PBEsol run on RhPt3Zn4 (space group P4/mmm) finished: bulk modulus = 205 GPa
PET-MAD-S 1.6 (machine-learned potential) run on Ba2Tl2O5 (barium thallium oxide) (space group Ima2, No. 46), +2.4% biaxial strain in the (001) plane finished: volume = 18.7 Å³ per atom [experimental value: unstrained Ba2Tl2O5 (Pnma): volume 18.17 Å³/atom (diffraction)]